DFT results

According to r2SCAN+D3(BJ), a (0001) film of AlN (about 15 Å thick) has a conduction band minimum below the vacuum level of 1.62 eV.

According to PW91, the (110) surface of zinc-blende AlAs [F-43m] (10.1 Å film) has a valence band maximum below the vacuum level of 5.37 eV. Experimentally, AlAs (F-43m) has an ionisation energy of 6 eV.

At the PBEsol level, a freestanding sheet of ordered Mg0.5Zn0.5Br2 shows a valence band maximum below the vacuum level of 7.12 eV.

According to LDA, a freestanding sheet of GeI3Na [P2_1/m] (2 layers thick) has a valence band maximum below the vacuum level of 6.20 eV.

At the PBEsol level, a Ge-on-Al substitution (GeAl) (next to 4 Cu and 4 Ir) in Al4CoCu2Ir [P4mm] (12.5% Ge doping) shows a unit cell dimension a of 2.918 Å, a c of 12.00 Å, an average distance from the dopant site to its 8 nearest neighbors of 2.601 Å and a change in cell volume per atom of 1.158 %.

At the PBE+D3 level, chalcopyrite magnesium silicon diphosphide shows a mean atomic volume of 21.0 Å³ per atom. When it is measured, the volume is 20.65 Å³/atom (diffraction).

According to PBE, the (100) surface plane of BaHCl (barium hydride chloride) [P4/nmm] (6.5 Å thick layer) (remark: doubtful: it includes the strain energy of another functional's geometry) has a surface energy σ of 0.44 J/m^2.

According to PBE, GeO6Si2 [C2] has an average ε_∞ of 2.617 and a n_avg (long-wavelength limit, mean over directions) of 1.618.

At the revPBE level, CoMoSi4 [Cmmm] shows a net magnetization of 0.11 μB/atom.

According to PBEsol, Se5Te(100) surface [C2] (10.5 Å thick layer) has a valence band maximum below the vacuum level of 5.71 eV.

According to SevenNet-l3i5 (machine-learned potential), rutile rhodium(IV) oxide(100) surface (11.2 Å thick layer) has a surface energy σ of 1.45 J/m^2.

At the PBE level, Au2Mn [I4/mmm] shows a N(E) within ~0.2 eV of E_F of 0.313 states/eV per atom, an avg. Fermi velocity v_F of 8.067 10⁵ m/s, a spin polarisation of the electronic states near the Fermi level of -2.32 % and a maximum spin magnetic moment on a single atom of 3.783 Bohr magnetons. In the lab, it shows an ordered moment of 3 μB (CaC2 type, for Mn).

According to PBE, a neutral Sn-site vacancy (VSn) in InSnTa6 [Pm-3] (supercell size: 32 atoms, reference: pure elements) has a formation energy of 4.00 eV.

At the HSE06@PBE level, the (11-20) surface of Zr2Rh2BiSb [R3m] (9.0 Å film) shows a conduction band minimum below the vacuum level of 3.54 eV.

At the MACE-MPA-0 (machine-learned potential) level, a neutral Ga-on-In antisite in Sc2InGaO6 [R3] (40-atom cell, from the pure elements) shows a formation energy of -0.55 eV.

According to LDA, KO3RbSn2 [R-3m] has a calculated bandgap of 0.81 eV.